DFT results

At the PET-OMat-S (machine-learned potential) level, alumotantite (aluminum orthotantalate) (under biaxial strain of -2% in the (100) plane) shows a volume of 10.1 Å³/atom. Measurements on unstrained AlTaO4 (Pbcn) find a volume of 10.06 Å³/atom (diffraction).
At the PET-OMAD-S (machine-learned potential) level, trigonal tellurium shows a volume of 31.8 Å³/atom. As measured, Te (P3121) has a volume of 33.77 Å³/atom (diffraction).
At the PET-OMat-S (machine-learned potential) level, WP (tungsten monophosphide) (P6<sub>3</sub>/mmc) (at a pressure of 10 GPa) shows a volume of 14.0 Å³/atom. Experiment gives WP (Pnma) at ambient pressure a volume of 14.39 Å³/atom (diffraction).
At the PBEsol level, AlB<sub>6</sub>N<sub>4</sub>Sb<sub>3</sub> (Cm) shows a volume of 12.1 Å³/atom.
According to PET-MAD-S 1.6 (machine-learned potential), TaWCo<sub>6</sub> (P-6m2) (uniaxially strained by -1.2% along [11-20]) has a volume of 11.3 Å³/atom.
At the rigid-ion Morse (force field) level, SnGeSi<sub>2</sub>O<sub>8</sub> (P1) shows a volume of 18.0 Å³/atom.
At the PBE level, M'-YTaO4 (P2/c) (+1.6% uniaxial strain along [100]) shows a volume of 12.7 Å³/atom. As measured, unstrained YTaO4 (P2/c) has a volume of 12.25 Å³/atom (diffraction).
According to SevenNet-0 (machine-learned potential), RuCo<sub>5</sub> (P2/m) has a volume of 11.3 Å³/atom.
At the PBEsol level, In<sub>4</sub>N<sub>2</sub>PSb (Cm) (under biaxial strain of -1% in the (001) plane) shows a volume of 21.7 Å³/atom.
At the PBE level, Ag<sub>3</sub>AuIn<sub>4</sub>N<sub>4</sub>I<sub>4</sub> (C2) (uniaxially strained by +2.4% along [010]) shows a volume of 25.5 Å³/atom.
At the GFN1-xTB (tight binding) level, ZrWS<sub>4</sub> (P-6m2) (remark: doubtful: it relaxed to a cell whose proportions differ from the given one's by over 8%) shows a volume of 19.0 Å³/atom.
According to PBE+D3(BJ), ordered AlSe<sub>0.5</sub>S<sub>0.5</sub> (P-6m2) (at a pressure of 2 GPa) has a volume of 21.7 Å³/atom.
According to r2SCAN, La2NiLiSb4 (P-4m2) (+2% biaxial strain in the (100) plane) has a volume of 25.8 Å³/atom.
At the r2SCAN level, NbTi<sub>3</sub>Si<sub>4</sub> (Pmmm) shows a volume of 14.8 Å³/atom.
At the rigid-ion Morse (force field) level, anatase-type zirconium oxide (under biaxial strain of -1.5% in the (001) plane) shows a volume of 14.1 Å³/atom. In the lab, unstrained ZrO2 (P21/c) shows a volume of 11.74 Å³/atom (diffraction).
According to PBEsol, Pb<sub>3</sub>ZrTi<sub>2</sub>O<sub>9</sub> (Pm) (uniaxially strained by -0.5% along [010]) has a volume of 13.2 Å³/atom.
At the MACE-MPA-0 (machine-learned potential) level, FeSb2 (I4/mcm) (+1% uniaxial strain along [001]) shows a volume of 19.9 Å³/atom. Experimentally, unstrained FeSb2 (Pnnm) has a volume of 20.32 Å³/atom (diffraction).
At the PBEsol level, In<sub>2</sub>GaAlSb<sub>4</sub> (R3m) (under biaxial strain of +2% in the (0001) plane) shows a volume of 32.6 Å³/atom.
According to r2SCAN, In<sub>4</sub>AlGaN<sub>6</sub> (Cm) has a volume of 13.9 Å³/atom.
According to PBEsol, CuGaOTe (P3m1) (at a pressure of 4.5 GPa) has a volume of 17.2 Å³/atom.
At the PBE level, PbSiO<sub>3</sub> (lead(II) metasilicate) (Pm-3m) shows a volume of 10.5 Å³/atom. Measurements on PbSiO3 (P2/c) find a volume of 14.93 Å³/atom (diffraction).
At the PBEsol level, BaSrZr<sub>2</sub>O<sub>6</sub> (Fm-3m) (at a pressure of 16 GPa) shows a volume of 13.3 Å³/atom.
According to PBEsol, AgCuAl (C2/m) (+3% biaxial strain in the (001) plane) has a volume of 14.3 Å³/atom.
According to SevenNet-l3i5 (machine-learned potential), TiMoN (I4<sub>1</sub>md) (under biaxial strain of +0.8% in the (001) plane) has a volume of 12.3 Å³/atom.
According to AM05, ordered Ni<sub>2</sub>Ge<sub>0.5</sub>Si<sub>0.5</sub> (P-6m2) (at a pressure of 2.5 GPa) has a volume of 10.9 Å³/atom.
At the r2SCAN+SOC level, Li<sub>4</sub>SnCO<sub>6</sub> (C2) (at a pressure of 16 GPa) shows a volume of 8.9 Å³/atom.
At the PBEsol level, Rb<sub>6</sub>AuCuO<sub>2</sub> (P-6m2) shows a volume of 33.3 Å³/atom.
According to PET-OMat-S (machine-learned potential), Y<sub>2</sub>ScAlO<sub>6</sub> (P4/mmm) (at a pressure of 10 GPa) has a volume of 11.0 Å³/atom.
According to PBEsol, Cd5S3Se2 (R3m) (-1% biaxial strain in the (0001) plane) has a volume of 25.7 Å³/atom.
According to PBEsol, Zn<sub>4</sub>GeSiO<sub>8</sub> (P3m1) has a volume of 10.9 Å³/atom.
According to r2SCAN+D3(BJ), InAlO3 (R-3c) has a volume of 9.8 Å³/atom.
According to PBEsol, PtPd<sub>2</sub>NiSi<sub>4</sub> (P4mm) (under biaxial strain of -1.2% in the (001) plane) has a volume of 13.3 Å³/atom.